DFT (PBEsol) predicts that Ba2MoO6Zn (space group Fm-3m) (at 8 GPa) has a calculated direct band gap of 2.499 eV.

PBE+D3(BJ) gives LuOBiS2 (space group P4/nmm) (on the lattice of LaOBiS2) (remark: without LO-TO splitting) a top zone-centre optical mode of 474 1/cm.

r2SCAN+rVV10 predicts that a two-dimensional crystal of ITl has an IP of 5.40 eV.

PET-MAD-S 1.6 (machine-learned potential) predicts that Y2TaNbO8 (space group P-4m2) (-0.5% biaxial strain in the (100) plane) has a strain energy of 0.736 meV atom⁻¹ and a mean biaxial stress (tension positive) of -1.603 GPa.

DFT (PBEsol) predicts that FeNiPdPt (space group Pmmm) has a cell volume per atom of 13.1 Å³/atom.

TASK predicts that ordered W0.5Mo0.5Se2 (space group P-6m2) (biaxially strained by +2.25% in the (0001) plane, cell otherwise fixed) has a calculated direct band gap of 1.253 eV. Experiment gives unstrained W0.5Mo0.5Se2 (alloy, P63/mmc) a smallest direct gap of 1.56 eV (optical absorption at room temperature).

CHGNet 0.3.0 (machine-learned potential) predicts that AlN (space group Fm-3m) ((110) biaxial strain, ε = -4.5%) has a cell volume per atom of 7.9 Å³/atom. As measured, unstrained AlN (P63mc) has a volume of 10.43 Å³/atom (diffraction).

DFT (PBEsol) gives FeInNP (space group Pmm2) (biaxially strained by +3% in the (001) plane, cell otherwise fixed) a calculated electronic band gap of 0.00 eV.